According to DFT (PBEsol), CuPd<sub>3</sub> (No. 47) has a mean density of states in a window of roughly ±0.2 eV centred on E<sub>F</sub> of 1.369 states/eV per atom, a mean magnitude of the group velocity on the Fermi surface of 2.402 10⁵ m/s, a Hill-averaged shear modulus G<sub>H</sub> of 55.62 GPa, a Hill-averaged Young's modulus of 152.5 GPa, a Voigt-Reuss-Hill Poisson ratio ν<sub>VRH</sub> of 0.371 and a longitudinal acoustic velocity (polycrystalline average) of 4.860 km/s. According to DFT (PBEsol), Al<sub>3</sub>GaN<sub>4</sub> (No. 8) has a hole eff. mass (directional harmonic avg.) of 0.694 mₑ. According to MACE-MPA-0 (machine-learned potential), Pt<sub>2</sub>GeSi (No. 26) (-0.75% biaxial strain in the (001) plane) has an average volume per atom of 15.9 Å³/atom. According to DFT-LDA, SnZnO2 (P3m1) (remark: doubtful: it includes the strain energy of another functional's geometry) has a ΔE<sub>f</sub> of -1.42 eV per atom. According to DFT (PBE), Co<sub>7</sub>Mn (No. 123) (+2.4% biaxial strain in the (001) plane) has a theoretical energy band gap of 0.00 eV. According to rev-vdW-DF2, BiZnPbCl (No. 187) (+1% biaxial strain in the (0001) plane) has an a-axis length of 3.552 Å, a unit-cell edge length c of 20.65 Å, a volumetric mass density of 7.610 g cm⁻³, a mean nearest-neighbour (NN) spacing of 2.874 Å, a smallest first-neighbour distance of zinc of 2.334 Å and a longest Zn–X distance (X = first-shell neighbor) of 2.457 Å. According to DFT (PBEsol), cubic TiBaO<sub>3</sub> (-2.4% uniaxial strain along [111]) has an energy relative to the unstrained structure of 7.101 meV per atom and an applied uniaxial stress (σ > 0 for tension) of -7.684 GPa. At the PW91 level, Al<sub>2</sub>Nb<sub>8</sub>C<sub>3</sub>N<sub>3</sub> (No. 164) (+2.25% uniaxial strain along [0001]) shows a mean density of states in a window of roughly ±0.4 eV centred on E<sub>F</sub> of 0.412 states/eV per atom. At the DFT (PBEsol) level, In<sub>4</sub>S (No. 114) shows a mean density of states in a window of roughly ±0.2 eV centred on E<sub>F</sub> of 0.407 states/eV per atom. At the DFT (PBEsol) level, α-alane (AlH<sub>3</sub>) (-2.25% biaxial strain in the (10-10) plane, other dimensions held) shows a total (electronic + ionic) dielectric constant of 12.7. According to DFT (PBEsol), Eu6ZnIn (P-6m2) has a theoretical energy band gap of 0.00 eV. According to DFT (PBE), A15 V3Si (Pm-3n) (-3% biaxial strain in the (111) plane, other dimensions held) has a mean nearest-neighbour (NN) spacing of 2.377 Å, a smallest first-neighbour distance of vanadium of 2.310 Å and a longest V–X distance (X = first-shell neighbor) of 2.892 Å. According to DFT (PBEsol), In<sub>8</sub>Ag<sub>3</sub>Ni (No. 5) (-0.5% uniaxial strain along [001]) (remark: doubtful) has a mean density of states in a window of roughly ±0.4 eV centred on E<sub>F</sub> of 0.371 states/eV per atom. According to GFN1-xTB (tight binding), MoWNbS<sub>6</sub> (No. 8) has a theoretical energy band gap of 0.00 eV. At the DFT (PBE) level, Fe<sub>2</sub>BiLaO<sub>6</sub> (No. 146) (-3% biaxial strain in the (11-20) plane) (remark: doubtful) shows an electron effective mass of 1.82 mₑ. At the DFT (PBEsol) level, SnSi<sub>3</sub>C<sub>4</sub> (No. 8) shows a theoretical energy band gap of 0.00 eV. According to RPBE, K2PtCl6-type TiRb<sub>2</sub>Cl<sub>6</sub> has an average volume per atom of 34.1 Å³/atom. Experiment gives it a volume of 27.13 Å³/atom (diffraction). At the hybrid DFT (HSE06) level, SiPS<sub>3</sub> (No. 7) shows a theoretical E<sub>g</sub> (direct) of 2.471 eV. According to rSCAN, bcc Cs has a mean density of states in a window of roughly ±0.2 eV centred on E<sub>F</sub> of 1.228 states/eV per atom and a mean magnitude of the group velocity on the Fermi surface of 5.812 10⁵ m/s. According to DFT (PBE), NbAu<sub>3</sub>Se<sub>4</sub> (No. 215) has a lowest zone-center optical phonon frequency (negative if imaginary) of 31.64 1/cm. At the hybrid DFT (HSE06) level, Co3Al2GeO8 (Imm2) (-1.5% uniaxial strain along [100]) shows a largest on-site spin moment of 2.502 Bohr magnetons. According to PET-MAD-S 1.6 (machine-learned potential), a 2D slab of RuOCl<sub>2</sub> (remark: without LO-TO splitting) has a highest Γ-point phonon frequency of 852 1/cm. At the DFT (PBE) level, CuAu-ordered InGaSb2 (P-4m2) shows an a-axis length of 4.540 Å, a unit-cell edge length c of 6.443 Å, a volumetric mass density of 5.353 g cm⁻³ and a mean nearest-neighbour (NN) spacing of 2.754 Å. At the DFT-LDA level, AuScSi (No. 187) shows a ΔE<sub>f</sub> of -0.85 eV per atom.